- PtPdGe$_2$ in P2$_1$/m, monoclinic, (010) facet, 5.5 Å film: DFT-PBEsol average nearest-neighbor distance 2.457 Å, extent of the slab's atomic coordinates along the surface normal 3.601 Å, closest atom–atom distance 2.435 Å
- Sn$_2$GeSi in P$\bar{4}$m2, tetragonal, neutral silicon-site vacancy, 32-atom cell, from the pure elements: LAK (remark: doubtful: it includes the strain energy of another functional's geometry) defect formation enthalpy ΔH$_f$ 1.47 eV
- Hf3CN2 in P-3m1, neutral Hf vacancy (next to 6 N), 24-atom cell, from the pure elements: DFT-PBEsol (remark: doubtful) defect formation enthalpy ΔH$_f$ 3.37 eV
- Ga$_2$TeSe in R3m, rhombohedral, sheet, 1 layer: r2SCAN+D3(BJ) calculated minimum vertical band gap 1.664 eV; vs expt.: GaTe0.5Se0.5 (alloy, monoclinic, C2/m): band gap 1.8 eV (nanostructure, photoluminescence)
- L10 PdNi in P4/mmm, tetragonal: r2SCAN+rVV10 electronic density of states near the Fermi level (within about 0.2 eV) 1.256 states/eV per atom, Fermi-surface average of v$_F$ 3.310 10⁵ m/s, degree of spin polarisation around E$_F$ -77.61 %, maximum spin magnetic moment on a single atom 0.949 μ_B
- ruthenium aluminide in R$\bar{3}$m, rhombohedral: DFT-PBE out-of-plane (c-axis) ρλ product 5.759 10⁻¹⁶ Ω m²
- In$_2$NP, (100) film, about 8 Å thick (on the ordered crystal's own axes): DFT (LDA) calculated minimum vertical band gap 0.905 eV
- In2Bi in P-6m2, (11-20) surface, 13.6 Å film: DFT (r2SCAN) calculated bandgap 0.00 eV
- TaNb3O8 in Cmmm, (010) surface, 3.5 Å film: RPBE (remark: doubtful: it includes the strain energy of another functional's geometry) surface energy per unit area 1.12 J m-2
- Si2P2S in Cmc21: DFT-PBE (remark: doubtful: it includes the strain energy of another functional's geometry) formation energy per atom -0.25 eV/atom
- AlBAs$_2$ in P$\bar{4}$m2, tetragonal: DFT-PBE mean atomic volume 18.5 Å^3/atom
- Si2CGe in P3m1, neutral Si vacancy (site 2 of 4), 32-atom cell: DFT-PBEsol electronic density of states near the Fermi level (within about 0.4 eV) 0.172 states/eV per atom